## MgHfN₂ (space group P3m1)
HISS results
theoretical smallest direct gap: 5.097 eV

## Na₂AsPS₄ (space group P1), -1% uniaxial strain along [001]
PBEsol results
theoretical smallest direct gap: 1.449 eV

## Ga₂MoWO₈F₂ (space group P4̄m2), +0.8% uniaxial strain along [100]
DSH results
theoretical smallest direct gap: 6.759 eV

## trigonal Se (space group P3121), +3% uniaxial strain along [0001], other dimensions held
rVV10 results
theoretical smallest direct gap: 0.397 eV
experimental value: unstrained Se (P3221): smallest direct gap = 1.95 eV (at an unstated temperature)

## CsLaPbF₆ (space group P3)
PBEsol results
theoretical smallest direct gap: 5.146 eV

## Ge2SnN4 (space group R3m)
HSEsol results
theoretical smallest direct gap: 2.263 eV

## Y₄Se₃SCl₄ (space group Fmm2)
r2SCAN+D3(BJ)-ATM results
theoretical smallest direct gap: 2.877 eV

## zirconium trisulphide (space group P2₁/m), -1% uniaxial strain along [100]
HSE06+D3 results
theoretical smallest direct gap: 2.063 eV
energy relative to the unstrained cell: 0.763 meV/atom
uniaxial stress, positive in tension: -1.082 GPa
experimental value: unstrained ZrS3 (ZrSe3 type, P21/m): smallest direct gap = 2.57 eV (single crystal, E perpendicular to b, optical absorption)

## Mg₃Al₂O₆ (space group R3m)
r²SCAN results
theoretical smallest direct gap: 4.526 eV

## indium monoantimonide, +2.4% uniaxial strain along [001], other dimensions held
PBE0 results
remark: doubtful: the run may have ended in a false, metastable or unconverged electronic or spin state
theoretical smallest direct gap: 0.337 eV
experimental value: unstrained InSb (zincblende, F-43m): band gap = 0.17 eV (300 K)

## Rb₂LiInBr₂Cl₄ (space group P1̄)
r2SCAN0 results
theoretical smallest direct gap: 5.505 eV

## Sr₂CdAsSb (space group Cmc2₁), +1.5% biaxial strain in the (010) plane
DD-r2SCANH results
theoretical smallest direct gap: 1.060 eV

## Ba₄O₃ (space group P4̄3m), +2.4% biaxial strain in the (111) plane
HSE06 results
theoretical smallest direct gap: 0.682 eV
energy relative to the unstrained cell: 6.159 meV/atom
mean in-plane stress, positive in tension: 1.265 GPa

## ellisite (Tl₃AsS₃), on the lattice of Tl3SbS3
MS0 results
theoretical smallest direct gap: 1.694 eV

## MgPbZnSe₃ (space group P3m1)
r2SCANh results
theoretical smallest direct gap: 2.111 eV

## Ba₂LaNbO₆ (space group C2/m), +2% uniaxial strain along [100], other dimensions held
HSE06 results
theoretical smallest direct gap: 4.644 eV
energy relative to the unstrained cell: 4.120 meV/atom
uniaxial stress, positive in tension: 4.002 GPa

## Cs₄AgI₃ (space group Cmmm), at 8 GPa
AM05 results
theoretical smallest direct gap: 1.012 eV

## InAlBP₃ (space group Cm)
AM05 results
theoretical smallest direct gap: 0.717 eV

## In₂AlGaSe₆ (space group P1)
HSE06 results
theoretical smallest direct gap: 1.952 eV

## Rb₂HfBr₄I₂ (space group C2/m)
CAM-B3LYP results
theoretical smallest direct gap: 6.920 eV

## germanium disulphide (space group P2₁/c)
rVV10 results
theoretical smallest direct gap: 2.107 eV

## Mg₂ZnO₃ (space group I4/mmm)
evGW0@PBEsol results
theoretical smallest direct gap: 5.641 eV

## GaAl₂BN₄ (space group I4̄2m)
LC-ωPBE results
theoretical smallest direct gap: 9.493 eV

## AuGaTe₂ (space group P1), -1% biaxial strain in the (001) plane
r2SCAN+D3(BJ)-ATM results
theoretical smallest direct gap: 1.021 eV

## SnSi3 (space group R3m), +1.6% biaxial strain in the (0001) plane, other dimensions held
HSE06 results
theoretical smallest direct gap: 0.799 eV

## CaAl₄As₄Se (space group R3m)
HSE06 results
theoretical smallest direct gap: 1.903 eV

## YAl₂N₃ (space group Imm2)
HSE06 results
theoretical smallest direct gap: 2.953 eV

## zinc-blende beryllium monoxide
r2SCAN+D3(BJ) results
theoretical smallest direct gap: 8.408 eV
experimental value: BeO (P63mc): band gap = 10.6 eV

## PbCd2Se3 (space group Imm2), on the lattice of PbCd2S3
DD-RSH-CAM results
theoretical smallest direct gap: 2.289 eV

## chalcopyrite CdGeAs2 (space group I-42d), at 2 GPa
mBJ results
theoretical smallest direct gap: 0.747 eV
experimental value: CdGeAs2 (I-42d) at ambient pressure: band gap = 0.57 eV

## Ge (space group P43212), +3.38% shear strain between [110] and [001]
HSE06 results
theoretical smallest direct gap: 0.945 eV
energy relative to the unstrained cell: 4.143 meV/atom
shear stress: 1.888 GPa

## KInS (space group P2₁/m), +3% biaxial strain in the (001) plane, other dimensions held
HSE06 results
theoretical smallest direct gap: 1.904 eV